| Compound | Space group | Case | observed | Functional | Remark | Result |
|---|---|---|---|---|---|---|
| orthorhombic ZnMg2As2 | Ibam | -1.5% uniaxial deformation along [001] | - | revPBE0 | - | computed energy band gap 1.07 eV |
| TiCu2Al | Fm-3m | - | - | AM05 | - | K0 147 GPa |
| rhombohedral arsenic trisulfide | R-3c | - | As2S3 (monoclinic alpha (orpiment), P21/c): band gap 2.7 eV (optical absorption) | LDA | doubtful: the gap is so narrow that the bands may be crossed or inverted | computed energy band gap 0.02 eV |
| trigonal KCsGe2As2 | P3m1 | - | - | HSE06 | - | electron effective mass m* 0.13 m_0 |
| AgZn2GaS4 | Aem2 | - | - | N12-SX | doubtful: it includes the strain energy of another functional's geometry | energy relative to the I-42m ordering 23.59 meV per atom |
| monoclinic HgZnMg2Se4 | Cm | - | - | DD-PBE0 | - | computed min. direct gap 1.941 eV |
| ThCr2Si2-type Pd2BaAs2 | - | at 3 GPa | - | WC | - | volume per atom 20.3 Å^3/atom |
| C6H2B2Cl2Se4 | P-1 | - | - | r2SCAN+D3(BJ) | doubtful | reciprocal of the direction-averaged inverse hole effective mass 3.121 m_0 |
| orthorhombic FeMn | Cmmm | -1.2% isotropic strain within the (010) plane | - | r2SCAN | doubtful: it relaxed to a cell whose proportions differ from the given one's by over 8% | net magnetization 3.19 Bohr magnetons per atom |
| tetragonal iron phosphate | I41/a | at 6 GPa | FePO4 (P3121) at ambient pressure: volume 13.62 Å³/atom (173 K, diffraction) | SevenNet-l3i5 (machine-learned potential) | - | volume per atom 9.1 Å^3/atom |
| Ni3Zn | I4/mmm | - | - | CHGNet 0.3.0 (machine-learned potential) | - | elastic stiffness c44 63.49 GPa; Poisson's ratio (Hill) 0.386; longitudinal acoustic velocity (polycrystalline average) 4.735 km s⁻¹; transverse wave speed cT in a polycrystalline solid 2.037 km s⁻¹; Debye temperature ΘD from the average sound velocity 305.2 K |
| orthorhombic LiH2OCl | Pmma | - | - | HSE06 | - | computed energy band gap 6.81 eV |